Computed values

O8PtS2 (C2/m), p-type transport | HSE06 + spin-orbit coupling (remark: The holes are so heavy that they may hop rather than move in bands, which the calculation assumes) | maximum power factor divided by relaxation time at 300 K: 15 ×10¹⁰ W/(m K² s) | maximum power factor divided by relaxation time at 600 K: 16 ×10¹⁰ W/(m K² s) | maximum power factor divided by relaxation time at 900 K: 15 ×10¹⁰ W/(m K² s)
Ag2GeS4Sr (I222) | r²SCAN | static relative permittivity: 13.0
O3PdSr (Cmcm), T/K = 300 | r²SCAN | median phonon MFP for thermal transport: 45 nm | median group velocity vg of the heat carriers: 3.2 km s⁻¹ | median lifetime of heat-carrying phonons: 14 ps
BiGaTe (Cm) | r2SCAN and r2SCAN+rVV10 | static relative permittivity: 11.4
CsH2PO3 (P21/c) | r²SCAN | rms vibrational amplitude of cesium along a single axis at T = 298 K: 0.172 Å | rms vibrational amplitude of hydrogen along a single axis at T = 298 K: 0.230 Å | rms vibrational amplitude of phosphorus along a single axis at T = 298 K: 0.160 Å | rms vibrational amplitude of oxygen along a single axis at T = 298 K: 0.196 Å
In2MgSe2Te2 (C2) | r2SCAN + spin-orbit coupling | intrinsic thermopower at 900 K: -394 uV/K
F2OTe (P21), n-type carriers | r2SCAN + spin-orbit coupling | thermoelectric power (TEP) at 600 K with doping of 1e+18 per cubic centimetre: -692 uV/K | thermoelectric power (TEP) at 600 K with doping of 1e+19 per cubic centimetre: -494 uV/K | thermoelectric power (TEP) at 600 K with doping of 1e+20 per cubic centimetre: -298 uV/K | thermoelectric power (TEP) at 600 K with doping of 1e+21 per cubic centimetre: -123 uV/K
O2Ta (I41/a) | r²SCAN | calculated smallest direct gap including spin–orbit coupling (SOC): 0.84 eV [measured: O2Ta (P42/mnm): band gap = 0.3 eV (film, spectroscopic ellipsometry)]
rock-salt OSr, p-type transport | PBEsol on HSE06 bands + spin-orbit coupling (remark: The power factor isn't converged with the carriers' mesh of wavevectors) | all-valley density-of-states mass m_DOS at 300 K: 3.1 m_e | effective density of states N_eff at 300 K: 14 ×10¹⁹ per cm³ | modelled thermopower at 300 K for a carrier density of 1 × 10¹⁸ cm⁻³: 620 uV/K | PF_max (model, 300 K): 7.4 μW/(cm K²) | electronic dielectric constant: 3.40 | total dielectric constant (electronic + ionic): 20.9
Ag2Cr2O7 (P-1), p-type transport | r2SCAN + spin-orbit coupling (remark: The undoped crystal's own electrons and holes change the coefficient by 10 μV/K or more up to 10¹⁸ per cm³ at 900 K, and the second set's often at heavier doping and lower temperature too. Those values hang on the gap, and on giving electrons and holes the same relaxation time. r2SCAN usually makes a gap too narrow. HSE06 gives these bands a gap of 2.42 eV) | thermoelectric power (TEP) at 300 K with doping of 1e+18 per cubic centimetre: 688 uV/K | thermoelectric power (TEP) at 300 K with doping of 1e+19 per cubic centimetre: 490 uV/K | thermoelectric power (TEP) at 300 K with doping of 1e+20 per cubic centimetre: 294 uV/K | thermoelectric power (TEP) at 300 K with doping of 1e+21 per cubic centimetre: 116 uV/K
Al3FeO8Sr2 (P21), T/K = 600 | r2SCAN+U | κL along a in a single 100 nm grain: 1.4 W/m-K | κL along b in a single 100 nm grain: 1.3 W/m-K | grain-interior phonon thermal conductivity parallel to c at 100 nm grain size: 1.4 W/m-K
Al2MgO4 spinel (Fd-3m), Mg 2p3/2 photoelectron line | HSE | binding energy below the valence band edge: 46.47 eV